First-principles data

* CuSiO3·H2O (R-3): B3LYP lattice constant a 14.742 Å, lattice constant c 7.827 Å; vs expt.: a = 14.61, c = 7.8 Å (dioptase (phenacite type), 298 K, X-ray diffraction)
* Th7Rh3 (P63mc, No. 186): revTPSS lattice constant a 9.938 Å, lattice constant c 6.213 Å; vs expt.: a = 10.031, c = 6.287 Å (D102)
* Pb3(B3O7)(NO3) (Pnma, No. 62): r2SCAN+rVV10 lattice constant a 10.262 Å, lattice constant b 7.917 Å, lattice constant c 11.056 Å; vs expt.: a = 10.348, b = 7.891, c = 11.212 Å (293 K, diffraction, on the paper's own axes)
* Re2O7 (P212121, No. 19): GGA-PBE (remark: it relaxed far from the starting structure) lattice constant a 5.629 Å, lattice constant b 13.134 Å, lattice constant c 16.638 Å; vs expt.: a = 5.448, b = 12.508, c = 15.196 Å (diffraction, on the paper's own axes)
* FeB-type YPt: r2SCAN+rVV10 lattice constant a 7.029 Å, lattice constant b 4.481 Å, lattice constant c 5.532 Å
* L12 YPt3: optB86b-vdW lattice constant a 4.095 Å; vs expt.: a = 4.076 Å
* C14 Laves phase TiCr2: MS2 lattice constant a 4.849 Å, lattice constant c 7.760 Å; vs expt.: a = 4.9 Å (hP12)
* K3SmAs2S8 (C2/c, No. 15): SCAN lattice constant a 10.418 Å, lattice constant b 18.895 Å, lattice constant c 8.852 Å, cell angle β 116.83 degrees
* InBr3 (C2/m, No. 12): GGA-PBE lattice constant a 6.932 Å, lattice constant b 12.003 Å, lattice constant c 7.580 Å, cell angle β 106.61 degrees; vs expt.: a = 6.646, b = 11.641, c = 6.633 Å (diffraction, on the paper's own axes)
* chalcopyrite ZnSiAs2 (I-42d, No. 122): r2SCAN0 lattice constant a 5.596 Å, lattice constant c 10.864 Å; vs expt.: a = 5.61, c = 10.88 Å (chalcopyrite, 298 K)
* A-type Ce2O3: HSEsol lattice constant a 3.840 Å, lattice constant c 6.001 Å; vs expt.: a = 3.892, c = 6.059 Å (hexagonal)
* MgCu2-type ScNi2: vdW-DF3-opt2 lattice constant a 6.851 Å; vs expt.: a = 6.926 Å (C15 Cu2Mg type)
* B2 HfCo: PBE0 lattice constant a 3.207 Å; vs expt.: a = 3.165 Å (primitive cubic, powder, mechanically alloyed)
* C15 ZrV2 (Fd-3m, No. 227): LDA lattice constant a 7.179 Å; vs expt.: a = 7.445 Å (Cu2Mg type)
* GdPd3 (Pm-3m, No. 221): revPBE+D3 lattice constant a 4.059 Å; vs expt.: a = 4.085 Å (304 K, X-ray diffraction)
* Li4GeS4 (Pnma, No. 62): HSE lattice constant a 14.031 Å, lattice constant b 7.741 Å, lattice constant c 6.129 Å; vs expt.: a = 14.034, b = 7.755, c = 6.15 Å (diffraction, on the paper's own axes)
* chalcopyrite CdSnAs2: revPBE lattice constant a 6.270 Å, lattice constant c 12.276 Å; vs expt.: a = 6.092 Å (chalcopyrite, X-ray diffraction)
* η-AuSn4 (Ccce, No. 68): B3LYP lattice constant a 6.814 Å, lattice constant b 12.135 Å, lattice constant c 6.675 Å; vs expt.: a = 6.547, b = 11.757, c = 6.496 Å (X-ray diffraction, on the paper's own axes)
* Gd4GaSbS9 (Aea2): r2SCAN+D4 lattice constant a 13.555 Å, lattice constant b 13.914 Å, lattice constant c 14.134 Å; vs expt.: a = 13.573, b = 13.896, c = 14.098 Å (293 K, diffraction, on the paper's own axes)
* PbO (P4/nmm): r2SCAN+D3 lattice constant a 3.981 Å, lattice constant c 5.075 Å; vs expt.: a = 3.976, c = 5.023 Å (tetragonal)
* Cs3As (P63cm, No. 185): HSE06+D3 lattice constant a 10.479 Å, lattice constant c 10.914 Å; vs expt.: a = 10.783, c = 11.147 Å (293 K, diffraction)
* Ti4O7 (P-1): revPBE lattice constant a 5.662 Å, lattice constant b 7.001 Å, lattice constant c 7.216 Å, cell angle α 64.19 degrees, cell angle β 70.98 degrees, cell angle γ 74.96 degrees; vs expt.: a = 5.593 Å (X-ray diffraction, on the paper's own axes)
* CrB-type YSi: RPBE lattice constant a 4.311 Å, lattice constant b 10.638 Å, lattice constant c 3.867 Å; vs expt.: a = 4.25, c = 3.83 Å (on the paper's own axes)
* L21 Pd2HfIn: vdW-DF2 lattice constant a 6.769 Å; vs expt.: a = 6.534 Å (polycrystal, powder X-ray diffraction)